Computed values

| Crystal | Space group | Case | Functional | V/N [A^3/atom] | experiment |
|---|---|---|---|---|---|
| ordered GaTe0.5Se0.25S0.25 | P3m1, trigonal | - | PBEsol+D3(BJ) | 25.0 | - |
| Al2PAs | R3m | - | PBE+D3 | 21.9 | - |
| AsTaF8 | Cmmm, orthorhombic | P = 2 GPa | PET-OMat-S+D3(BJ) (machine-learned potential) | 13.6 | - |
| wurtzite CuCl | P63mc | - | PBE+D3 | 19.1 | volume 21.25 Å³/atom (diffraction) |
| Mo2As2O | R-3m | +1.5% uniaxial strain along [0001] | r2SCAN meta-GGA | 20.2 | - |
| Bi2O2Se | I4/mmm | -2.4% uniaxial strain along [001] | PET-OMat-S+D3(BJ) (machine-learned potential) | 18.1 | unstrained Bi2O2Se (I4/mmm): volume 18.49 Å³/atom (diffraction) |
| ordered MgIn0.5Al1.5O4 | Cm, monoclinic | - | SevenNet-0 (machine-learned potential) | 10.8 | - |
| AuCu3-type ScIn3 | - | - | r2SCAN meta-GGA | 22.5 | volume 22.18 Å³/atom (diffraction) |
| Y2In3BAs6 | Cm, monoclinic | - | PET-OMat-S (machine-learned potential) | 26.8 | - |
| ordered Ge0.75Sn0.25 | P3m1, trigonal | - | DFT (PBEsol) | 25.7 | - |
| Li8PbO6 | R-3, rhombohedral | -1% (11-20) biaxial strain | MACE-MPA-0 (machine-learned potential) | 9.5 | unstrained Li8PbO6 (R-3): volume 9.24 Å³/atom (diffraction) |
| ordered Ge0.4375Si0.5625 | P3m1, trigonal | - | GFN1-xTB (tight binding) | 22.9 | - |
| ordered Mg0.75Zn0.25S | C2/m, monoclinic | +1.2% (010) biaxial strain | PET-OMat-S (machine-learned potential) | 17.9 | - |
| Fe2Ni | C2/m, monoclinic | +1% (001) biaxial strain | MACE-MPA-0 (machine-learned potential) | 11.6 | - |
| ordered ZrS1.5Se0.5 | P3m1, trigonal | - | rev-vdW-DF2 | 23.4 | - |
| YScO3 | I4/mcm, tetragonal | - | DFT (PBEsol) | 12.1 | - |